Computed values

ZnGeTe2 in P3m1 was studied in r²SCAN+rVV10, where its ε_s equals 28.3.
cesium potassium oxide (CsKO) in F-43m was studied in r2SCAN meta-GGA, where its ε_s equals 11.9.
Sn2SeBr2 in P21/m was studied in r²SCAN+rVV10, where its ε_s equals 39.1.
Within r²SCAN+rVV10, LiCuSb2S4 in P21/m is found to have an ε_s of 21.6.
Within r2SCAN meta-GGA, Al2BP3O12 in C2 is found to have an ε_s of 4.1.
Within r²SCAN+rVV10, lead hafnium chloride (PbHfCl6) in P-31c is found to have an ε_s of 18.5.
copper(I) selenocyanate (CuSeCN) in P63mc was studied in r2SCAN meta-GGA, where its ε_s equals 5.4.
YSeF in Cmcm was studied in r²SCAN+D4, where its ε_s equals 13.7.
In the lab, KN3 (I4/mcm) shows a static permittivity of 6.9. KN3 in P2/m was studied in r2SCAN meta-GGA, where its ε_s equals 5.8.
Within r²SCAN+rVV10, Ca2PdTe in R-3m is found to have an ε_s of 18.9.
potassium lanthanum titanium oxide (KLa5Ti5O18) in R3 was studied in r2SCAN meta-GGA, where its ε_s equals 89.5.
Within r2SCAN meta-GGA, barium cerium oxide (Ba3Ce2O7) in Cmc21 is found to have an ε_s of 25.6.
Ba3In2N4 in Pnna was studied in r2SCAN meta-GGA, where its ε_s equals 32.8.
potassium nickel sulfide (KNi2S3) in R-3m was studied in r2SCAN meta-GGA, where its ε_s equals 13.4.
Within r2SCAN meta-GGA, YAgS2 in Fd-3m is found to have an ε_s of 33.8.
barium magnesium fluoride (BaMg2F6) in Fm-3m was studied in r²SCAN+rVV10, where its ε_s equals 6.8.
Within r2SCAN meta-GGA, ordered Rb0.5Li0.5Cl in P3121 is found to have an ε_s of 5.0.
GeTeS in I212121 was studied in r²SCAN+rVV10, where its ε_s equals 10.7.
Within r2SCAN meta-GGA, Ca7Mg5Te4O24 in R3 is found to have an ε_s of 21.0.
In experiments on Li3VO4 (Pmn21), the static permittivity is 6.65 (powder, microwave dielectric measurement). lithium orthovanadate (Li3VO4) in P63mc was studied in r2SCAN meta-GGA, where its ε_s equals 6.4.
Within r²SCAN+rVV10, YBi2S4Br in C2/m is found to have an ε_s of 43.7.
As measured, GaPO4 (alpha-quartz type, P3121) has a static permittivity of 6.6 (single crystal, along c, 298 K, clamped). Within r²SCAN+rVV10, α-cristobalite gallium phosphate is found to have an ε_s of 4.9.
KTaB2O6 in Pna21 was studied in r²SCAN+rVV10, where its ε_s equals 12.4.
potassium hafnium fluoride (KHfF5) in P-1 was studied in r2SCAN meta-GGA, where its ε_s equals 6.3.